Calculated properties

We ran PET-OMat-S (machine-learned potential) on tetragonal Mo₃Cr₂ (space group #123) (+1.2% uniaxial strain along [001]) and found that its cell volume per atom is 14.2 Å³/atom.

We ran OFR2 on hexagonal TiPdS₂ (space group #187) and found that its cell volume per atom is 17.5 Å³/atom.

We ran SevenNet-0 (machine-learned potential) on Cs2KRuC6N6 (space group Fm-3m) and found that its cell volume per atom is 26.1 Å³/atom.

We ran GGA-PBEsol on tetragonal Hf₄CoGa (space group #124) and found that its cell volume per atom is 18.3 Å³/atom.

When rhombohedral lead titanium oxide (space group #167) is calculated with HSE, the cell volume per atom is 12.1 Å³/atom. In experiments on PbTiO3 (P4mm), the volume is 12.63 Å³/atom (diffraction).

We ran GGA-PBEsol on CdO (space group Pm-3m) (at 12 GPa) and found that its cell volume per atom is 11.3 Å³/atom. When CdO (Fm-3m) at ambient pressure is measured, the volume is 12.94 Å³/atom (diffraction).

When monoclinic V₂Se₃ (space group #12) (-0.8% uniaxial strain along [010]) is calculated with rVV10, the cell volume per atom is 20.1 Å³/atom.

We ran r²SCAN on tetragonal CrMoMn₂Rh₁₂ (space group #139) and found that its cell volume per atom is 13.8 Å³/atom.

We ran r2SCAN+D4 on monoclinic C₁₀H₄Bi₂S₂ (space group #14) and found that its cell volume per atom is 14.3 Å³/atom.

We ran GGA-PBEsol on trigonal Cd₃Ag₂Zn₂P₄ (space group #164) and found that its cell volume per atom is 18.7 Å³/atom.

We ran r2SCAN+rVV10 on trigonal Ru₄RhNi (space group #156) and found that its cell volume per atom is 13.0 Å³/atom.

When rhombohedral TlLi₂BiCl₆ (space group #148) (at 1 GPa) is calculated with r²SCAN, the cell volume per atom is 27.6 Å³/atom.